Computed values

[r2SCAN] C12H12Cl4AgN2 (P-1), on the lattice of C12H12Cl4CuN2 (remark: doubtful: a missing or small moment may come from starting with too little spin, or none): near-Fermi-level density of states (DOS, window half-width ≈ 0.4 eV) = 0.085 states/eV per atom
[PBEsol] ZnHgMg2S4 (Cm), (010) biaxial strain, ε = +1.5%: median optical transition energy E_med = 5.707 eV, elastic strain energy = 2.923 meV per atom, half-trace of the in-plane stress tensor (compression negative) = 1.504 GPa
[r2SCAN] MoTaTi2C3 (P-1), (010) biaxial strain, ε = +0.5%: maximum distance from C to its first-shell neighbors = 2.240 Å, ε⊥ (normal to the (010) plane) = -0.336 %
[optPBE-vdW] Cu2CrI6 (R3): net magnetic moment μ = 0.3 μB/atom
[r2SCAN] SnTi2N (P63/mmc), (0001) biaxial strain, ε = -1%: V/N = 14 A^3/atom
[HSE06+D3] Pb4H6Cl10Si4 (P-1), under 3 GPa: V/N = 21 A^3/atom
[MS1] NaMoTl2F6 (Fm-3m): V/N = 16 A^3/atom [experiment: volume = 16.17 Å³/atom (diffraction)]
[PET-OMat-S (machine-learned potential)] GaIrRuCr (R3m), uniaxial [1-100] strain of +2%: V/N = 14 A^3/atom